crystal & space group & expt. & method & volume [Å³ per atom] \\
\hline
hexagonal V$_{4}$GaPN$_{2}$ & P$\bar{6}$m2, hexagonal & - & r2SCAN meta-GGA & 11 \\
tetragonal Ba$_{5}$InI$_{4}$ & I4/m, tetragonal & - & r2SCAN+rVV10 & 44 \\
CrB-type strontium monogermanide & Cmcm, orthorhombic & volume = 28.46 Å³/atom (diffraction) & r2SCAN meta-GGA & 29 \\
trigonal Nb$_{10}$Ge$_{6}$N & P$\bar{3}$1m, trigonal & - & r2SCAN meta-GGA & 16 \\
monoclinic TlCuPdCl$_{5}$ & C2/c, monoclinic & - & r2SCAN+U+rVV10 & 24 \\
orthorhombic Sr$_{2}$IrGe & Amm2, orthorhombic & - & r2SCAN meta-GGA & 28 \\
Cs3AgSi4 & Pmmn & - & r2SCAN meta-GGA & 36 \\
rhombohedral AsTe$_{3}$ & R$\bar{3}$m, rhombohedral & - & r2SCAN+rVV10 & 28 \\
triclinic C$_{7}$H$_{12}$ClCuN$_{5}$O$_{6}$ & P$\bar{1}$, triclinic & - & r2SCAN+rVV10 & 9 \\
Y2In3Ga3 & Pmmm & - & r2SCAN meta-GGA & 22 \\
monoclinic Ti$_{3}$NS$_{3}$ & P2$_{1}$/m, monoclinic & - & r2SCAN meta-GGA & 15 \\
tetragonal TiFeCo$_{2}$ & P4/mmm, tetragonal & - & r2SCAN meta-GGA & 12 \\
Nb6SbTe & Pm-3 & - & r2SCAN meta-GGA & 18 \\
Gd2AlGe2 & C2/c & volume = 21.62 Å³/atom (diffraction) & r2SCAN meta-GGA & 22 \\
monoclinic Sr$_{5}$Pd$_{2}$Zn$_{5}$ & C2/m, monoclinic & - & r2SCAN meta-GGA & 27 \\
monoclinic Cu$_{3}$Au$_{2}$ & C2/m, monoclinic & - & r2SCAN meta-GGA & 14 \\
Rb4Ce3VS8 & R-3m & - & r2SCAN+rVV10 & 27 \\
orthorhombic Zr$_{3}$RhC & Cmcm, orthorhombic & - & r2SCAN meta-GGA & 17 \\
CoZnGe & P4/nmm & - & r2SCAN meta-GGA & 14 \\
rhombohedral SrMg(CO$_{3}$)$_{2}$ & R$\bar{3}$, rhombohedral & - & r2SCAN meta-GGA & 11 \\
tetragonal EuRuGa & P4/nmm, tetragonal & - & r2SCAN meta-GGA & 22 \\
cubic CrPTe & P2$_{1}$3, cubic & - & r2SCAN meta-GGA & 20 \\
monoclinic Rb$_{3}$CePm$_{2}$S$_{6}$ & C2/m, monoclinic & - & r2SCAN+rVV10 & 29 \\
monoclinic Hf$_{2}$MnGa$_{2}$ & C2/m, monoclinic & - & r2SCAN meta-GGA & 18 \\